Computed values

At the r2SCAN level, ordered Mg0.5Zn0.5O (#33) (temperature: 300) shows a lattice thermal conductivity along the most conductive direction at 300 K (BTE, r2SCAN) of 28.62 W m⁻¹ K⁻¹, a κL (avg., isotopically pure, 300 K, r2SCAN-BTE) of 27.11 W m⁻¹ K⁻¹, a τ_4ph⁻¹/τ_tot⁻¹ for heat-carrying modes (r2SCAN-BTE, T = 300 K) of 5.4 %, a r2SCAN BTE mean free path Λ50 at 50% thermal conductivity accumulation at 300 K of 161.6 nm, a κL along a at 300 K (BTE, r2SCAN) of 24.30 W m⁻¹ K⁻¹ and a κ_lat,b (300 K, BTE, r2SCAN) of 24.06 W m⁻¹ K⁻¹.
At the r2SCAN level, NaCaI3 (Fddd) shows a κL along a at 300 K (BTE, r2SCAN) of 0.50 W m⁻¹ K⁻¹, a κ_lat,b (300 K, BTE, r2SCAN) of 0.43 W m⁻¹ K⁻¹, a r2SCAN BTE lattice thermal conductivity along c at 300 K of 0.65 W m⁻¹ K⁻¹, a r2SCAN BTE mean free path Λ50 at 50% thermal conductivity accumulation at 300 K of 12.6 nm, a κL (avg., isotopically pure, 300 K, r2SCAN-BTE) of 0.53 W m⁻¹ K⁻¹ and a τ_4ph⁻¹/τ_tot⁻¹ for heat-carrying modes (r2SCAN-BTE, T = 300 K) of 16.0 %.
According to r2SCAN, YCo2In (Fm-3m) has a theoretical density of 7.61 g/cm³, an E_hull (compound itself excluded from the hull) of 207 meV atom⁻¹, a cohesive energy Ec of 4.10 eV per atom and a D(EF) of 0.54 per eV per atom.
According to r2SCAN, for the best-conducting or the mean polarisation, YCaP2 (#166) (remark: above a zero of ε1 at 1.47 eV that is too damped to count) has a lowest plasmon resonance energy (max-conductivity or avg. polarization) of 15.83 eV.
According to r2SCAN, from the optical spectrum, Hf18Al3Ca2N23 (#160) (wavelength: 800, thickness: 10) has a free-carrier plasma energy of 5.29 eV.
According to HSE06, CdNa2GeO4 (#31) has a calculated bandgap energy of 3.74 eV.
According to linear response in r2SCAN, SnBa (#63) has an electron-phonon mass enhancement parameter λ at the r2SCAN level of 0.15.
According to r2SCAN+U, stannous tungstate (SnWO4) (#13) has a theoretical density of 6.48 g/cm³ and an E_hull (compound itself excluded from the hull) of 57 meV atom⁻¹.
According to r2SCAN+rVV10, Zr2S3 (#148) has a formation energy from the elements of -1.84 eV per atom.
At the HSE06 level, ZnLaO2F (#62) shows a calculated Eg (direct) of 3.87 eV, a theoretical density of 6.42 g/cm³ and an E_hull (compound itself excluded from the hull) of 198 meV atom⁻¹.
According to r2SCAN+rVV10, Cs2NiSe16 (P-4b2) has a formation energy from the elements of -0.34 eV per atom.
According to phonons at Γ and the response to a field (r2SCAN), PdAg2O3 (#155) (temperature: 900, bands: hse06, carriers: electrons, doping: 19) has a static dielectric constant used in AMSET of 15.9 and an effective polar phonon energy of 29 meV.
At the r2SCAN+rVV10 level, Ga9Cd3Ag7Te20 (#146) shows a theoretical density of 6.18 g/cm³ and a cohesive energy Ec of 2.96 eV per atom.
At the r2SCAN level, Cu4MnY (100) (#216) shows a surface energy σ of 1.53 J/m2.
At the r2SCAN+U level, Mn2CoKO6 (#12) shows a theoretical density of 3.77 g/cm³ and an E_hull (compound itself excluded from the hull) of -44 meV atom⁻¹.
According to r2SCAN+U, V3AlO6F2 (#25) has a theoretical density of 4.31 g/cm³ and an E_hull (compound itself excluded from the hull) of 32 meV atom⁻¹.
According to r2SCAN, PtIr (#166) has an average volume per atom of 14.8 Å³/atom.
At the BSE on r2SCAN level, Cs4Na2Y2(O2)F10 (Fmmm) shows an oxygen K-edge XANES linear dichroic signal of 17.12 Mb and a BSE core-exciton binding energy of the first O K-edge peak of 5.0 eV.
At the optB86b-vdW level, tetrafluoromethane phase II shows an average volume per atom of 13.0 Å³/atom. Measurements on it find a volume of 13.28 Å³/atom (diffraction).
At the r2SCAN+U level, V3AlO9 (#15) shows a K0 of 49 GPa.
At the r2SCAN level, SnInCo4Mn2 (10-17) (#166) shows a surface energy σ of 1.72 J/m2.
According to r2SCAN, Ti3ZrN3 (102) (#12) has a workfunction of 2.96 eV.
At the r2SCAN+rVV10 level, BiYO4 (#13) shows a shear modulus of 37 GPa and a Young's modulus E of 103 GPa.
According to r2SCAN, copper(II) molybdate (CuMoO4) (#8) (remark: without LO-TO splitting) has a top zone-centre optical mode of 925 cm⁻¹.
According to r2SCAN+U, Mo2Er2O7 (#4) has a shear modulus of 68 GPa and a Young's modulus E of 178 GPa.
According to a thermal average over PBEsol's bands (fitted to HSE06's, with spin-orbit coupling), TiAuAl (F-43m) (carriers: holes) has a hole transport effective mass m*σ from HSE06 bands of 3.014 m0.
According to r2SCAN, Ag3AsS4 (Pmn21) has a formation energy from the elements of -0.15 eV per atom.
At the r2SCAN+rVV10 level, the (10-11) face of stannous oxide (SnO) (#159) shows a surface energy σ of 0.49 J/m2.
According to r2SCAN+rVV10, SnTe3 (001) (#123) has a surface energy σ of 0.32 J/m2.
At the r2SCAN level, NbTi3N4 (#156) shows a formation energy from the elements of -1.78 eV per atom.
At the r2SCAN level, GaBiO3 (#6) shows a net spin moment of 0.00 Bohr magnetons per atom.
At the rev-vdW-DF2 level, Cs4Ba3BiC4O12SeF3 (#25) shows a theoretical density of 4.53 g/cm³ and an E_hull (compound itself excluded from the hull) of 36 meV atom⁻¹.